Computed values

[HSE06@PBE] hexagonal HfSiO4 (10-10) (P6_3mc), 5.1 Å thick film: calculated energy gap = 6.34 eV; vs measured: bulk HfSiO4 (amorphous): band gap 6.0 eV
[HSE03] melilite-type La2Si3N4O3 (100), 11.7 Å thick film: calculated energy gap = 2.71 eV
[r2SCAN+rVV10] NiBr2 (R-3m), sheet, 1 layer: calculated energy gap = 1.82 eV; vs measured: NiBr2 (R-3m): band gap 3.4 eV (film, 1 layer, 6 K, constant-current STS)
[DFT-LDA] H2P2ZrO6 (P-3m1): calculated energy gap = 4.22 eV
[DFT (PBE)] orthorhombic Hf2TiNb2C2N3 (Imm2): calculated energy gap = 0.00 eV
[HSEsol] monoclinic HfTiO4 (P2_1/m): calculated energy gap = 4.82 eV; vs measured: HfTiO4 (orthorhombic, Pbcn): optical gap 3.42 eV (film, annealed, indirect allowed transition, XPS Hf:Ti 0.38:0.62, optical absorption)
[B3LYP] monoclinic Mg2ZnHgSeTe3 (Pm): calculated energy gap = 1.49 eV
[DFT (PBE)] trigonal MgZnSSe (P3m1): calculated energy gap = 1.66 eV
[PBE+D3] monoclinic SnSSe (C2/m): calculated energy gap = 0.71 eV; vs measured: SnSSe (alloy, P-3m1): band gap 1.59 eV (nanostructure, diffuse reflectance)
[HSE06@PBE] monoclinic InGaAl3Sb5 (Cm): calculated energy gap = 1.24 eV
[PBE0@PBE] rutile GeO2 (001), 8.7 Å thick film: calculated energy gap = 3.14 eV; vs measured: bulk GeO2 (rutile, P42/mnm): band gap 4.68 eV
[GW (G0W0@PBEsol)] tetragonal NaCl (I4/mmm): calculated energy gap = 7.68 eV; vs measured: NaCl (Fm-3m): band gap 9.0 eV
[GLLB-SC] CdHgZn2S4 (P3m1): calculated energy gap = 1.61 eV
[HSE06@PBE] SrPbTe2 (R-3m): calculated energy gap = 2.06 eV
[DFT (PBE)] trigonal In2GaAl3P6 (P31m): calculated energy gap = 1.55 eV
[WC] ScAlN2, (11-20) film, about 9 Å thick ({110} on the underlying cubic axes), with In for the outermost Al: calculated energy gap = 0.49 eV